First-principles data

According to PBE, trigonal Lu2ScIn9 (P-3m1) has a cell length a of 6.474 angstrom, a lattice parameter c of 8.000 angstrom, a ρ_calc of 8.169 g cm⁻³, a nearest-neighbor distance averaged over all atoms of 3.225 angstrom, a shortest In–neighbor distance in the first coordination shell of 3.215 angstrom and a longest In–X distance (X = first-shell neighbor) of 3.295 angstrom.
According to PBEsol, γ-Zn3P2O8 (P21/c) (under uniaxial strain of +1% in the [010] direction) has a cell length a of 5.023 angstrom, a unit-cell edge length b of 8.530 angstrom, a lattice parameter c of 8.640 angstrom, a ρ_calc of 3.986 g cm⁻³, a nearest-neighbor distance averaged over all atoms of 1.639 angstrom and a shortest Zn–neighbor distance in the first coordination shell of 1.931 angstrom. In the lab, unstrained Zn3P2O8 (monoclinic) shows a density of 4 g/cm³ (288 K).
According to PBE, monoclinic ordered In0.6Ga0.4As (Cm) (-2% isotropic strain within the (100) plane) has a cell length a of 14.12 angstrom, a unit-cell edge length b of 4.162 angstrom, a lattice parameter c of 10.20 angstrom, a ρ_calc of 5.398 g cm⁻³, a nearest-neighbor distance averaged over all atoms of 2.524 angstrom and a shortest As–neighbor distance in the first coordination shell of 2.460 angstrom.
At the PBEsol level, alpha-lithium metaborate (under uniaxial strain of -0.75% in the [001] direction) shows a cell length a of 5.860 angstrom, a unit-cell edge length b of 4.369 angstrom, a lattice parameter c of 6.357 angstrom, a ρ_calc of 2.247 g cm⁻³, a nearest-neighbor distance averaged over all atoms of 1.498 angstrom and a shortest Li–neighbor distance in the first coordination shell of 1.931 angstrom. In the lab, LiBO2 (monoclinic, infinite BO2 chains, P21/c) shows a = 5.853, b = 4.346 Å (single crystal, P2_1/c setting, single-crystal XRD, on the paper's own axes). In the lab, unstrained LiBO2 (P21/c) shows a density of 2.18 g/cm³.
At the PBE level, trigonal Mg2CdZn3O6 (P3m1) (+1% isotropic strain within the (11-20) plane) shows a cell length a of 3.111 angstrom, a lattice parameter c of 15.42 angstrom, a ρ_calc of 5.874 g cm⁻³, a nearest-neighbor distance averaged over all atoms of 2.171 angstrom, a shortest Cd–neighbor distance in the first coordination shell of 2.357 angstrom and a longest Cd–X distance (X = first-shell neighbor) of 2.371 angstrom.
At the PBE level, Y3Mn8Pb4 (P63mc) shows a cell length a of 9.169 angstrom and a lattice parameter c of 8.001 angstrom.
At the PBE+D3(BJ) level, monoclinic ordered Hf0.5Ti0.5Cl4 (P2) shows a cell length a of 6.054 angstrom, a unit-cell edge length b of 7.292 angstrom, a lattice parameter c of 6.206 angstrom, a ρ_calc of 3.252 g cm⁻³, a nearest-neighbor distance averaged over all atoms of 2.322 angstrom and a lattice angle β of the conventional cell of 108.1 deg.
According to PBE, HgBiO2 (P63/mmc) (at 1.5 GPa) has a cell length a of 3.628 angstrom, a lattice parameter c of 13.91 angstrom, a ρ_calc of 9.252 g cm⁻³, a nearest-neighbor distance averaged over all atoms of 2.308 angstrom, a shortest O–neighbor distance in the first coordination shell of 2.271 angstrom and a longest O–X distance (X = first-shell neighbor) of 2.417 angstrom.
At the PBE level, tetragonal Hf2NbTiO8 (P-42m) shows a cell length a of 5.089 angstrom, a lattice parameter c of 5.012 angstrom, a ρ_calc of 8.006 g cm⁻³, a nearest-neighbor distance averaged over all atoms of 1.973 angstrom, a shortest Nb–neighbor distance in the first coordination shell of 2.009 angstrom and a longest Nb–X distance (X = first-shell neighbor) of 2.009 angstrom.
According to PBEsol, trigonal AuCu2I3 (P3m1) has a cell length a of 4.289 angstrom, a lattice parameter c of 21.55 angstrom, a ρ_calc of 6.817 g cm⁻³, a nearest-neighbor distance averaged over all atoms of 2.607 angstrom, a shortest I–neighbor distance in the first coordination shell of 2.576 angstrom and a longest I–X distance (X = first-shell neighbor) of 2.780 angstrom.
At the r2SCAN level, monoclinic tantalum pentoxide (Ta2O5) (Cm) shows a cell length a of 12.67 angstrom, a unit-cell edge length b of 7.004 angstrom, a lattice parameter c of 7.166 angstrom, a ρ_calc of 8.153 g cm⁻³, a nearest-neighbor distance averaged over all atoms of 1.939 angstrom and a lattice angle β of the conventional cell of 121.9 deg. When Ta2O5 (phase not stated) is measured, the density is 7.8 g/cm³.
According to PBE, rhombohedral VTaCSi (R3m) (-1.2% isotropic strain within the (0001) plane) has a cell length a of 3.004 angstrom, a lattice parameter c of 19.73 angstrom, a ρ_calc of 8.785 g cm⁻³, a nearest-neighbor distance averaged over all atoms of 2.225 angstrom, a shortest Ta–neighbor distance in the first coordination shell of 2.169 angstrom and a longest Ta–X distance (X = first-shell neighbor) of 2.169 angstrom.